Simulation summary

With GGA-PBE, we obtain for monoclinic intermetallic PdNi5Al6 (space group C2/m, No. 12) a density of states within about 0.4 eV of the Fermi energy of 0.410 states/eV per atom.
In the lab, HfN (Fm-3m) shows a shear modulus of 202 GPa (cubic), a Young's modulus of 498 GPa (rock salt, orientation average from single-crystal elastic constants) and a Poisson's ratio of 0.25 (cubic). With GGA-PBEsol, we obtain for rock-salt HfN (space group Fm-3m) a density of states within about 0.4 eV of the Fermi energy of 0.289 states/eV per atom, a G_H of 170.8 GPa, a VRH-averaged elastic modulus E of 429.2 GPa, a VRH Poisson's ratio of 0.256, a longitudinal sound velocity v_l (polycrystalline) of 6.076 km/s and an isotropic aggregate V_S of 3.478 km/s.
In experiments on Fe3Ga (Fm-3m), the ordered moment is 2.18 μB (for Fe, 298 K, site D). Calculations on L12 Fe3Ga (spins ferromagnetic) with GGA-PBE yield a density of states within about 0.4 eV of the Fermi energy of 0.593 states/eV per atom, a spin polarisation in the vicinity of the Fermi level of -36.19 % and a largest atomic spin magnetic moment of 2.372 μ_B.
Calculations on tetragonal sodium germanide NaGe5 (space group P-421m, No. 113) (-1% uniaxial strain along [110]) with r²SCAN+rVV10 yield a density of states within about 0.4 eV of the Fermi energy of 0.178 states/eV per atom.
Calculations on hexagonal tungsten molybdenum nitride W3Mo5N8 (space group P-6m2, No. 187) with TPSS yield a density of states within about 0.4 eV of the Fermi energy of 0.386 states/eV per atom.
With GGA-PBEsol, we obtain for orthorhombic Na4Cr4PAs3 (space group Pmm2, No. 25) a density of states within about 0.4 eV of the Fermi energy of 0.514 states/eV per atom, a spin polarisation in the vicinity of the Fermi level of -12.33 % and a largest atomic spin magnetic moment of 2.057 μ_B.
With GGA-PBEsol, we obtain for cubic copper diselenide (space group Pa-3, No. 205) a density of states within about 0.4 eV of the Fermi energy of 0.568 states/eV per atom.
Calculations on trigonal hafnium tantalum aluminum carbide Hf3Ta3Al2C4 (space group P3m1, No. 156) with GGA-PBEsol yield a density of states within about 0.4 eV of the Fermi energy of 0.290 states/eV per atom.
With GGA-PBE, we obtain for cubic intermetallic Cu4In7Sn (space group P-43m, No. 215) a density of states within about 0.4 eV of the Fermi energy of 0.344 states/eV per atom.
With r²SCAN, we obtain for NbWMo2S8 (space group Pmm2) a density of states within about 0.4 eV of the Fermi energy of 0.230 states/eV per atom.
Calculations on monoclinic W2SeTe3 (space group Pm, No. 6) (+3% uniaxial strain along [010]) with r²SCAN+rVV10 yield a density of states within about 0.4 eV of the Fermi energy of 0.235 states/eV per atom.
With GGA-PBEsol, we obtain for monoclinic hafnium cobalt nickel silicide Hf6CoNi3Si6 (space group Cm, No. 8) a density of states within about 0.4 eV of the Fermi energy of 0.531 states/eV per atom.
Calculations on trigonal PbSi5Ge6 (space group P3m1, No. 156) (+3% uniaxial strain along [0001], other dimensions held) with AM05 yield a density of states within about 0.4 eV of the Fermi energy of 0.140 states/eV per atom.
Measurements on Sr2Cu3O4Cl2 (I4/mmm) find an ordered moment of 0.4 μB (single crystal, for Cu, 10 K, neutron diffraction). Calculations on Sr2Cu3O4Cl2 (space group I4/mmm) with PW91 (remark: doubtful) yield a density of states within about 0.4 eV of the Fermi energy of 0.319 states/eV per atom and a largest atomic spin magnetic moment of 0.000 μ_B.
Calculations on C14 TiCr2 with BLYP yield a density of states within about 0.4 eV of the Fermi energy of 0.812 states/eV per atom.
With GGA-PBE, we obtain for WGeSi (space group Pm) (-2% biaxial strain in the (001) plane) a density of states within about 0.4 eV of the Fermi energy of 0.196 states/eV per atom, an E_strain of 18.60 meV per atom and a half-trace of the in-plane stress tensor (compression negative) of -10.47 GPa.
Calculations on trigonal titanium tungsten molybdenum sulfide TiW2MoS8 (space group P3m1, No. 156) (-3% uniaxial strain along [11-20]) with DFT-LDA (remark: doubtful: the average over energy may be far from the value at the Fermi level itself, and can even change the other way) yield a density of states within about 0.4 eV of the Fermi energy of 0.145 states/eV per atom.
With GGA-PBE, we obtain for monoclinic hafnium zirconium nitride HfZrN2 (space group C2/m, No. 12) a density of states within about 0.4 eV of the Fermi energy of 0.319 states/eV per atom.
With RPBE+D3, we obtain for orthorhombic copper thiogallate (space group Pmn21, No. 31) a density of states within about 0.4 eV of the Fermi energy of 0.351 states/eV per atom.
With GGA-PBE, we obtain for monoclinic intermetallic Au9HgSn2 (space group C2, No. 5) (+2% biaxial strain in the (001) plane) a density of states within about 0.4 eV of the Fermi energy of 0.308 states/eV per atom and a half-trace of the in-plane stress tensor (compression negative) of 1.361 GPa.
With GGA-PBEsol, we obtain for trigonal Cu6SeS5 (space group P3m1, No. 156) (+4.5% shear strain between [0001] and [1-100]) a density of states within about 0.4 eV of the Fermi energy of 0.317 states/eV per atom, an E_strain of 0.088 meV per atom and a shear stress τ of 0.520 GPa.
Calculations on trigonal Si3C2Ge (space group P3m1, No. 156) with rev-vdW-DF2 yield a density of states within about 0.4 eV of the Fermi energy of 0.225 states/eV per atom.
Calculations on rhombohedral intermetallic Ta2MoCo9 (space group R3m, No. 160) with GGA-PBEsol yield a density of states within about 0.4 eV of the Fermi energy of 0.982 states/eV per atom.
With GGA-PBEsol, we obtain for orthorhombic niobium tantalum oxide NbTa3O8 (space group Immm, No. 71) a density of states within about 0.4 eV of the Fermi energy of 0.419 states/eV per atom.